Computed values

Crystal & Symmetry & Case & lab value & Theory & Remark & Cell volume per atom [Å3/atom] \\
\hline
C40 VSi2 & P6222 & - & volume 12.82 Å³/atom (diffraction) & TPSS & - & 12 \\
Zn$_2$SeTe & P$\bar{6}$m2, no. 187 & - & - & MACE-MPA-0 (machine-learned potential) & - & 22 \\
fcc Co & - & - & volume 11.13 Å³/atom (291 K, diffraction) & r2SCAN & - & 11 \\
Zn$_4$S$_3$Se & P3m1, no. 156 & - & - & PET-OMat-S (machine-learned potential) & - & 21 \\
PbCl2-type BaI$_2$ & - & (001) in-plane biaxial strain of +1.5% & unstrained BaI2 (Pnma): volume 42.18 Å³/atom (diffraction) & PBE & - & 45 \\
InGaAl2O6 & R3, no. 146 & +0.5% (0001) biaxial strain & - & PBE & - & 10 \\
V$_5$P$_4$Br$_4$ & Cm, no. 8 & (001) in-plane biaxial strain of +1% & - & PBE & - & 19 \\
Al6MoO12 & R-3 & - & - & r2SCAN & - & 9 \\
C$_3$Si$_5$ & R3m, no. 160 & - & - & PBEsol & - & 12 \\
Fe$_4$Ta$_2$O$_9$ & P$\bar{3}$c1, no. 165 & (0001) in-plane biaxial strain of +0.75% & - & MACE-MPA-0 (machine-learned potential) & - & 12 \\
SnSiO4 & I-4 & - & - & MACE-MPA-0 (machine-learned potential) & - & 19 \\
LaYAl$_2$O$_6$ & R32, no. 155 & (10$\bar{1}$0) in-plane biaxial strain of -2% & - & PBEsol & - & 10 \\
FeCoB & Ima2, no. 46 & (001) in-plane biaxial strain of +0.75% & - & PBEsol & - & 9 \\
NbVN$_2$ & Pmma, no. 51 & (010) in-plane biaxial strain of +1% & - & PBE & - & 10 \\
chalcopyrite CuGaSe$_2$ & I$\bar{4}$2d, no. 122 & (001) in-plane biaxial strain of +1.5% & unstrained CuGaSe2 (I-42d): volume 21.76 Å³/atom (293 K, diffraction) & PBE & - & 23 \\
BaSrTi$_2$O$_6$ & R3m, no. 160 & (0001) in-plane biaxial strain of +2% & - & PBEsol & - & 13 \\
CdZnGa$_4$O$_8$ & F$\bar{4}$3m, no. 216 & - & - & GFN1-xTB (tight binding) & - & 12 \\
HfGeO$_4$ & P4/nbm, no. 125 & - & HfGeO4 (I41/a): volume 10.34 Å³/atom (diffraction) & r2SCAN & doubtful & 10 \\
Na$_2$HPO$_4$ & P2$_1$, no. 4 & +0.5% axial strain in the [010] direction & - & r2SCAN & - & 11 \\
Al$_2$Cu & P4/mmm, no. 123 & - & Al2Cu (I4/mcm): volume 14.96 Å³/atom (diffraction) & vdW-DF-C09 & - & 16 \\
body-centered tetragonal Sn & I4/mmm, no. 139 & (110) in-plane biaxial strain of -1.2% & unstrained Sn (I4/mmm): volume 29.51 Å³/atom (diffraction) & GFN1-xTB (tight binding) & doubtful: it relaxed to a cell whose proportions differ from the given one's by over 8% & 20 \\
AuCd4CuLi2 & R3m, no. 160 & - & - & PET-OMAD-S (machine-learned potential) & - & 17 \\
zinc-blende CdTe & - & - & volume 34.01 Å³/atom (diffraction) & AM05 & - & 35 \\
Ca$_2$TiPtO$_6$ & C2/m, no. 12 & - & - & PBEsol & - & 11 \\
Pb$_2$NiMoO$_6$ & I4/m, no. 87 & - & - & PBE+U & - & 13 \\
MgSn$_2$CdS$_4$ & Cmmm, no. 65 & - & - & PET-OMAD-S (machine-learned potential) & - & 21 \\
PtPdSi$_2$ & Pmc2$_1$, no. 26 & - & - & PET-MAD-S 1.6 (machine-learned potential) & - & 15 \\
Zn$_2$Hg$_2$Se$_3$Te & Pm, no. 6 & +1.2% axial strain in the [100] direction & - & PBEsol & - & 27 \\
KLaZr$_2$O$_6$ & Pmma, no. 51 & (001) in-plane biaxial strain of +1.5% & - & PBE & - & 14 \\
Zr2In3Al3 & P-4m2 & -1.5% uniaxial strain along [001] & - & PBE & - & 20 \\
Ru$_6$GeSi & P4/mmm, no. 123 & - & - & PBE & - & 14 \\
cubic GaN & - & under 1.5 GPa pressure & GaN (P63mc) at ambient pressure: volume 11.52 Å³/atom (diffraction) & GFN1-xTB (tight binding) & - & 13 \\